At the r2SCAN level, C15 ZrCr2 in Fd-3m (-1.5% biaxial strain in the (111) plane) shows a mean atomic volume of 14.7 A^3/atom. Experimentally, unstrained ZrCr2 (Fd-3m) has a volume of 15.65 Å³/atom (diffraction).
According to r²SCAN+D3(BJ), S4Se2Sn2Zr in Cm has a mean atomic volume of 24.3 A^3/atom.
According to r2SCAN, FeIrTa2V4 in Pm (uniaxially strained by +1% along [010]) has a mean atomic volume of 14.3 A^3/atom.
At the SevenNet-0 (machine-learned potential) level, LaPd5 in F-43m shows a mean atomic volume of 18.4 A^3/atom. Experiment gives LaPd5 (P6/mmm) a volume of 17.97 Å³/atom (diffraction).
According to PBEsol, Br6CdCrIn in P312 has a mean atomic volume of 30.8 A^3/atom.
At the PBEsol level, Cu4NbTi4W3 in Amm2 shows a mean atomic volume of 14.5 A^3/atom.
According to r2SCAN, Co4FeZr in F-43m has a mean atomic volume of 12.7 A^3/atom.
According to PET-OMat-S (machine-learned potential), Ag7Cu3 in C2/m has a mean atomic volume of 16.0 A^3/atom.